First-principles data

## LiSrWN₃ (Cc)
r2SCAN results
density: 5.82 g/cm³
energy above competing phases: 17 meV/atom
cohesive energy: 5.25 eV/atom

## NaCu2VS4 (P-42m)
r2SCAN results
density: 2.77 g/cm³
energy above competing phases: 16 meV/atom
cohesive energy: 4.05 eV/atom

## Ga₂GeO₅ (C2/m)
r2SCAN results
computed band gap: 2.64 eV

## TlPb2S2F (I4/mmm)
rev-vdW-DF2 results
energy of formation: -0.95 eV per atom

## spinel magnesium indium selenide
r2SCAN results
change of the mean refractive index with pressure: -6.63 10⁻³ per GPa
largest stress-optic coefficient: 15.29 per TPa
largest acousto-optic figure of merit for longitudinal sound: 5.42 10⁻¹⁵ s³/kg
largest Brillouin figure n⁷p²/ρv: 56.6 10⁻⁹ m² s/kg

## LaHCl (R-3m)
r2SCAN+rVV10 results
net moment: 0.00 μB per atom

## Na₂MgTiS₄ (I4̄)
r2SCAN results
computed band gap: 2.62 eV

## NaBiCr₂O₈ (I4̄m2)
r2SCAN results
density: 4.66 g/cm³
energy above competing phases: -45 meV/atom
cohesive energy: 4.57 eV/atom

## Sr₃Ca₂SnS₆ (P1)
r2SCAN results
computed band gap: 2.06 eV

## SrLuTe₂ (R3̄m)
r2SCAN results
net moment: 0.00 μB per atom

## KInCl3 (R-3)
HSE06 results
computed least direct gap: 3.61 eV

## AlB2-type zirconium diboride
a learned potential, at 300 K with vibrations, on a structure that the potential relaxed and DFT didn't results
volume at 300 K with vibrations by a learned potential: 10.23 Å³ per atom
experimental value: volume = 10.18 Å³/atom (diffraction)

## CaGa₂N₂ (P6₃/mmc)
r2SCAN results
shear modulus: 103 GPa
Young's modulus: 246 GPa

## RbGaO₂ (Pbca)
HSE06, on the structure from r2SCAN results
electronic permittivity in HSE06: 2.93

## HgIn2Se4 (I-4)
r2SCAN+rVV10, averaged at 300 K results
mean hole mass: 0.65 mₑ

## Ti₄Pt₃ (P4/mmm)
PBEsol results
energy of formation: -0.62 eV per atom

## K₂Pd₃IrTe₄ (P4̄m2), wavelength: 633, thickness: 10
r2SCAN, for the best-conducting or the mean polarisation results
energy of the lowest plasmon for the best-conducting or the mean polarisation: 1.71 eV

## InGeTe (R3̄m), temperature: 600, doping: 20
a constant relaxation time in r2SCAN with spin-orbit coupling results
Seebeck coefficient with 10²⁰ electrons per cm³ at 600 K from the bands alone: -39 μV/K
Seebeck coefficient with 10²⁰ holes per cm³ at 600 K from the bands alone: 79 μV/K

## Na₃WO₃N (Pmn2₁)
r2SCAN results
energy of formation: -1.79 eV per atom
experimental value: formation enthalpy = -1360 kJ/mol (high-temperature calorimetry)

## KIrS₂ (R3̄m)
r2SCAN results
net moment: 0.00 μB per atom

## Mg₄Rh₇P₆ (Im3̄m)
r2SCAN results
volume: 14.2 Å³ per atom
experimental value: volume = 14.18 Å³/atom (diffraction)

## Nd4TaNb3O16 (P2)
r2SCAN, at 300 K with vibrations results
volume at 300 K with vibrations by r2SCAN: 13.56 Å³ per atom

## LaPS (Pnma)
HSE06 results
density: 4.96 g/cm³

## Ga₄P₄Se₃S₁₃ (P1)
DD-RSH-CAM with spin-orbit coupling results
computed band gap: 3.76 eV

## Na₂TmHg₂Tl₃ (Cmcm)
r2SCAN results
remark: 4f moments left out
net moment: 0.00 μB per atom

## SrPdPH (P6̄m2)
a learned potential, which relaxed it where DFT didn't results
volume, as a learned potential alone relaxes it: 15.79 Å³ per atom
formation energy, as a learned potential alone relaxes it: -0.690 eV per atom
energy above rivals, as a learned potential alone relaxes it: 138 meV per atom

## antifluorite potassium oxide
HSE06 results
volume: 21.8 Å³ per atom
experimental value: volume = 22.22 Å³/atom (diffraction)

## Rb₂KGe₃Cl₉ (P1̄)
r2SCAN+rVV10 results
volume: 28.9 Å³ per atom

## TiCrRe2 (Fm-3m), wavelength: 633, thickness: 10
PBE, from the optical spectrum results
plasma energy of the free electrons: 3.91 eV

## NdRuSi₃ (I4mm)
PBEsol, at 300 K with vibrations results
volume at 300 K with vibrations by PBEsol: 17.47 Å³ per atom

## NaBaBiF₆ (P3)
G0W0 with spin-orbit coupling results
computed band gap: 7.35 eV

## Ca₄ZrTi₃O₁₂ (R3)
r2SCAN results
highest vibration at Γ, without the longitudinal shift: 825 cm⁻¹
strongest Raman line between 120 and 400 cm⁻¹: 241 cm⁻¹
scattering efficiency of the strongest Raman line between 120 and 400 cm⁻¹: 538.9 10⁻⁹ per cm and steradian
scattering efficiency of all the Raman lines between 120 and 400 cm⁻¹, longitudinal ones aside: 2558.4 10⁻⁹ per cm and steradian
share of the strongest Raman line between 120 and 400 cm⁻¹ in the spectrum's area: 15 %